Calculations on Au3Pd3Sn2 in Pmm2 (pressurized to 8 GPa) with r2SCAN yield a density of states within about 0.2 eV of the Fermi level of 0.344 states/eV per atom.

With PBE, we obtain for Co4Ge7Ti4 in I4/mmm a magnetic moment of 0.00 μB/atom.

Calculations on AlGe2SbTe5 in P3m1 with rVV10 yield a volume of 29.8 Å³/atom.

Calculations on Mg4PbSeTe4 in R3m with PBEsol yield a density of 4.379 g/cm³, a mean distance to the nearest neighbour of 2.751 Å, a lattice constant a of 4.494 Å, a lattice constant c of 58.13 Å and a mean distance from the Mg site to its 4 nearest neighbours of 2.744 Å.

With LDA, we obtain for MoO6W in Amm2 (-1.5% uniaxial deformation along [010]) an energy relative to the unstrained cell of 1.471 meV/atom and a uniaxial stress, positive in tension of -2.323 GPa.

With PBEsol, we obtain for GeTe4V2 in I-4m2 (lattice fixed to that of GeSb2Te4) a magnetic moment of 0.57 μB/atom.

With PBEsol, we obtain for O2-CoLiO2 (-2.25% (0001) biaxial strain, out-of-plane dimension fixed) (remark: doubtful) a mean electronic relative permittivity of 8.619 and a long-wavelength refractive index (mean over directions) of 2.936.

Calculations on MoSTe in P6_3mc with r2SCAN+D3(BJ) yield a density of 6.693 g/cm³, a mean distance to the nearest neighbour of 2.519 Å, a lattice constant a of 3.346 Å, a lattice constant c of 13.08 Å and a mean distance from the Mo site to its 6 nearest neighbours of 2.566 Å.

Calculations on AsMn3Sn in R-3m with PBE (remark: not the ground state) yield a volume of 18.6 Å³/atom.

With PET-MAD-S 1.6 (machine-learned potential), we obtain for Cu2NiSn in Pmmn (+4.5% biaxial strain in the (001) plane) a volume of 14.0 Å³/atom. As measured, unstrained Cu2NiSn (Fm-3m) has a volume of 13.26 Å³/atom (diffraction).

With PBE, we obtain for O4TiV in Cmmm (-1% uniaxial deformation along [010]) a density of states within about 0.2 eV of the Fermi level of 0.513 states/eV per atom, a spin polarisation near the Fermi level of 99.77 %, a largest spin moment on one atom of 0.952 μB, an energy relative to the unstrained cell of 1.421 meV/atom and a uniaxial stress, positive in tension of -3.913 GPa.

With PBE, we obtain for Ir2PdPtSi4 in Pm a mean distance from the Ir site to its 10 nearest neighbours of 2.662 Å.